## Ag0.733Cu0.267AlO2 (R-3m), substitutionally disordered alloy
HSE06 results
computed band gap: 2.87 eV

## CdGe0.125Si0.875As2 (I-42d), substitutionally disordered alloy
HSE06 results
computed band gap: 1.36 eV

## CaPtSi3 (I4mm)
r²SCAN results
computed band gap: 0.00 eV
experimental value: band gap 0 eV (a metal, no gap)

## InAs0.889Sb0.111 (F-43m), random alloy
HSE06 results
computed band gap: 0.36 eV

## Mg0.143Zn0.857V2O6 (C2/m), substitutionally disordered alloy
HSE06 results
computed band gap: 3.86 eV

## Y0.75Bi0.25F3 (Pnma), substitutionally disordered alloy
HSE06 results
computed band gap: 7.17 eV

## GdTa0.5Nb0.5O4 (C2/c), substitutionally disordered alloy
HSE06 results
computed band gap: 5.34 eV

## Sr2Ti2O5 (Imma)
r²SCAN results
computed band gap: 0.00 eV

## ZnTeSe (37.8% Se) (F-43m), substitutionally disordered alloy
HSE06 results
computed band gap: 2.12 eV

## Sr0.35Ca0.65WO4 (I41/a), substitutionally disordered alloy
HSE06 results
computed band gap: 5.82 eV

## Cu2Zn0.125Mg0.875SiS4 (Pmn21), substitutionally disordered alloy
HSE06 results
computed band gap: 2.98 eV

## RaPb2I6 (C2/m)
r2SCAN+rVV10 results
computed band gap: 2.88 eV

## Sr(Sc0.75Tb0.25)2S4 (Pnma), substitutionally disordered alloy
HSE06 results
remark: 4f levels left out
computed band gap: 2.41 eV

## HgTe0.371S0.629 (F-43m), random alloy
HSE06 results
computed band gap: 0.13 eV

## GdV0.875Ti0.125O3 (Pnma), substitutionally disordered alloy
HSE06 results
computed band gap: 1.06 eV

## IrAs0.75P2.25 (Im-3), random alloy
HSE06 results
computed band gap: 0.75 eV